Computed values

RPBE run on L21 Ni₂TiGa finished: net magnetic moment μ = 0.00 μB/atom
DFT (PBEsol) run on ferberite (iron(II) tungstate) (P2/c) (remark: in its own antiferromagnetic order) finished: net magnetic moment μ = 0.00 μB/atom
optB88-vdW run on B2 TiNi (Pm-3m) finished: net magnetic moment μ = 0.00 μB/atom
HSEsol run on LaVI₅O₁₆ (P2₁/c) finished: net magnetic moment μ = 0.04 μB/atom
HSEsol run on pyrite-type manganese diselenide (Pa3̄) (remark: in its own antiferromagnetic order) finished: net magnetic moment μ = 0.00 μB/atom; vs expt.: MnSe2 (P-3m1): saturation moment per atom = 1.3 μB (monolayer, film, approximate, MBE-grown on GaSe-seeded GaAs)
vdW-DF2 run on europium hexaboride (Pm3̄m) finished: net magnetic moment μ = 0.98 μB/atom; vs expt.: saturation moment per atom = 1 μB (cubic hexaboride)
vdW-DF2 run on tetragonal titanium beryllide finished: net magnetic moment μ = 0.00 μB/atom
PBE+D3 run on FeB-type MnB (Pnma) finished: net magnetic moment μ = 0.90 μB/atom; vs expt.: saturation moment per atom = 0.92 μB (10 K, vibrating sample magnetometry)